C16H16O14U (P-1): theory against experiment

Volume: calculated: r²SCAN+rVV10 9.27 Å³/atom | lab: 9.72 Å³/atom (150 K, diffraction)